Calculated properties

compound; symmetry; system; method; volume [Å³/atom]; experiment
ordered BeSe₀.₇₅S₀.₂₅; Amm2, no. 38; -; r²SCAN-L; 17.2; -
ferroelectric LiNbO₃; -; -; MACE-MPA-0 (machine-learned potential); 11.2; volume = 10.62 Å³/atom (diffraction)
Cd2SnSSe2; P3m1; -; HSE03; 30.5; -
CaPdGa₂Pb; I4mm, no. 107; -; r²SCAN; 22.1; -
Mg₂Zr₂Al; I4/mmm, no. 139; -; revTPSS; 20.9; -
Y₄AgIn; P4/mmm, no. 123; -; r²SCAN; 28.2; -
AlBN₂; Pmn2₁, no. 31; at 12 GPa; LAK; 7.8; -
Sn₈PbSi; I-4, no. 82; -; HSE06; 33.9; -
YCsO₂; P6₃/mmc, no. 194; -; r²SCAN; 20.6; -
VZr₂Se₂S₄; C2/m, no. 12; -; rVV10; 22.4; -
Ta₂Al₃; C2/m, no. 12; -; HSE06; 16.5; -
ordered Ga₀.₇₅Al₀.₂₅N; P3m1, no. 156; (0001) in-plane biaxial strain of +2.4%; GFN1-xTB (tight binding); 13.3; -